First-principles data

formula  space group  system  method  remark  result  experimental value
CaPdTe  P-6m2, hexagonal  -  AM05+SOC  -  heat of formation -1.0 eV/atom  -
NaGaSi  P63/mmc, hexagonal  -  DFT-PBEsol  -  heat of formation -0.1 eV/atom  -
CaMgAgY  F-43m  -  DFT-r2SCAN  -  DOS near EF (about ±0.2 eV) 0.741 states/eV per atom; Fermi-surface average of vF 4.523 10⁵ m/s; GH 19.75 GPa; isotropic Young's modulus in the Voigt–Reuss–Hill (VRH) scheme 51.36 GPa; elastic constant C11 58.99 GPa; elastic constant C12 34.86 GPa  -
Sc2TiAlO  P4/mmm  -  DFT-HSE06  -  heat of formation -1.4 eV/atom  -
LaAuZn2Ga  I-4m2, tetragonal  -  rMS-RPBEl  -  DOS near EF (about ±0.2 eV) 0.666 states/eV per atom  -
Si2CGe  P63mc, hexagonal  -2.25% biaxial strain in the (0001) plane, other dimensions held  r²SCAN+D3(BJ)  -  DOS near EF (about ±0.2 eV) 0.182 states/eV per atom; E_strained − E_unstrained 12.74 meV/atom; average of the two in-plane principal stresses (tension taken as positive) -6.459 GPa  -
Ti2ZnN MAX phase  -  +1% biaxial strain in the (0001) plane  TM  -  DOS near EF (about ±0.2 eV) 0.495 states/eV per atom; E_strained − E_unstrained 2.386 meV/atom; average of the two in-plane principal stresses (tension taken as positive) 3.400 GPa  -
CsSnGaF6  P1, triclinic  -1.2% uniaxial strain along [001]  DFT-HSE06  doubtful: this method may have relaxed the cell to another structure than the given one  calculated minimum direct band gap 6.066 eV  -
HfV2C  Cmmm, orthorhombic  on the lattice of HfTi2C  DFT-PBEsol  -  magnetization M 0.0 Bohr magnetons per atom  -
MgRhCu2  I4/mmm, tetragonal  -  HISS+SOC  -  calculated E_gap 0.0 eV  -
FeO (ferrous oxide)  P42/mmc, tetragonal  -  DFT-HSE06  not the ground state; doubtful: it relaxed to a cell whose proportions differ from the given one's by over 8%; without LO-TO splitting  ω_max(Γ) 662 cm^-1  FeO (rock salt, Fm-3m): highest zone-centre phonon 320 cm⁻¹ (inelastic neutron scattering)
Sn4Se3Te  R-3m  +1.5% biaxial strain in the (0001) plane, other dimensions held  HISS  -  calculated E_gap 0.0 eV  -
Cd3ZnS2Te2  R3m, rhombohedral  -  DFT-PBEsol  -  mean atomic volume 28 A^3/atom  -
V2MoP3  R32  -  PET-OMAD-S (machine-learned potential)  -  mean atomic volume 13 A^3/atom  -
Cu2CdGeSe3S  P1, triclinic  -  r²SCANh  -  mean atomic volume 22 A^3/atom  -
rhombohedral arsenic(III) telluride  -  -4.5% uniaxial strain along [0001]  HSE06+D3(BJ)  -  mean atomic volume 25 A^3/atom  unstrained As2Te3 (C2/m): volume 28.47 Å³/atom (diffraction)
Rb2MgGeTe4  I-42m, tetragonal  -  PET-OMAD-S (machine-learned potential)  -  GH 10.61 GPa; isotropic Young's modulus in the Voigt–Reuss–Hill (VRH) scheme 26.53 GPa; elastic constant C11 30.77 GPa; elastic constant C12 9.85 GPa; elastic constant C13 8.67 GPa; elastic constant C33 44.87 GPa  -
Mg2Y6Ga3Si  I4mm, tetragonal  -  LDA (VWN)  -  DOS near EF (about ±0.4 eV) 0.713 states/eV per atom  -
NaO (disodium peroxide)  P-6m2, hexagonal  -  SCAN  -  calculated E_gap 2.1 eV  -
β-Ti3Au  -  -  DFT-PBEsol  -  isotropic Poisson ratio (VRH) 0.277; vL (polycrystal) 5.421 km s⁻¹; isotropic aggregate VS 3.010 km s⁻¹; ΘD (elastic) 396.1 K  -
Fe8In  I4/mmm, tetragonal  -  mBEEF  -  DOS near EF (about ±0.2 eV) 0.766 states/eV per atom; degree of spin polarisation around EF -53.40 %; largest single-site spin moment (m_max) 2.740 μB  -
WRuPtPd  Pmmm  -  TM  -  DOS near EF (about ±0.2 eV) 0.884 states/eV per atom; Fermi-surface average of vF 3.170 10⁵ m/s  -
TaIr2B4  Immm, orthorhombic  -  DFT-PBEsol  without LO-TO splitting  ω_max(Γ) 767 cm^-1  -
Mg2Pb3S3Se2  R-3m  -  PET-MAD-S 1.6 (machine-learned potential)  -  elastic constant C44 39.39 GPa; isotropic Poisson ratio (VRH) 0.279; vL (polycrystal) 3.943 km s⁻¹; isotropic aggregate VS 2.183 km s⁻¹; ΘD (elastic) 250.6 K  -